Q: What does r²SCAN-L give for CaAg3Au2 (space group Imm2, no. 44)?
A: The cell volume per atom is 20.3 Å3/atom.

Q: What does DFT (LDA) give for Ni3Sb (space group I4/mmm)?
A: The cell volume per atom is 12.1 Å3/atom.
Experiment gives Ni3Sb (Pmmn) a volume of 13.02 Å³/atom (diffraction).

Task: estimate the DFT-PBEsol result for Ti2AgNiAl2 (space group P-6m2, no. 187).
Answer: cell volume per atom 14.9 Å3/atom

Q: What does r²SCAN+D4 give for AgCuF6 (space group R-3, no. 148)?
A: The cell volume per atom is 12.2 Å3/atom.